Calculated properties

We ran GGA-PBEsol on Pb (I4/mmm) and found that its volume is 30 Å³/atom. Experiment gives Pb (Fm-3m) a volume of 30.33 Å³/atom (diffraction).

When Gd3Sn7 (Cmmm) is calculated with HSEsol, the calculated band gap is 0.0 eV.

We ran r²SCAN on In2Al2PAs3 (Cmm2) (+3% biaxial strain in the (001) plane, other dimensions held) and found that its strain energy per atom is 20.45 meV atom⁻¹ and its average of the two in-plane principal stresses (tension taken as positive) is 4.144 GPa.

We ran SCAN+rVV10 on NbW4Mo5 (P4/mmm) (-1% uniaxial strain along [001]) and found that its calculated band gap is 0.0 eV.

When Ta4SnC2Se (P-6m2) is calculated with GGA-PBEsol, the volume is 15 Å³/atom.

When CN6O (Pnma) (at 1 GPa) is calculated with rev-vdW-DF2, the lowest photon energy hν with α ≥ 10 μm⁻¹ is 3.560 eV, the reflectivity R(λ = 589 nm) is 13.50 %, the index of refraction n for 589 nm light is 2.162, the Im(ñ) at 589 nm is 0.000, the index of refraction n for 193 nm light is 1.357 and the Im(ñ) at 193 nm is 1.748.

We ran GGA-PBEsol on Fe3Co2Ni7 (C2) (-2% biaxial strain in the (001) plane) and found that its density of electronic states g(E) within roughly 0.4 eV on either side of the Fermi level is 0.852 states/eV per atom, its spin polarization around the Fermi energy is -42.71 %, its maximum local spin moment is 2.693 μ_B, its strain energy per atom is 13.42 meV atom⁻¹ and its average of the two in-plane principal stresses (tension taken as positive) is -10.96 GPa.

We ran rev-vdW-DF2 on As2S2Se (R-3m) (+1.5% biaxial strain in the (0001) plane) and found that its volume is 22 Å³/atom.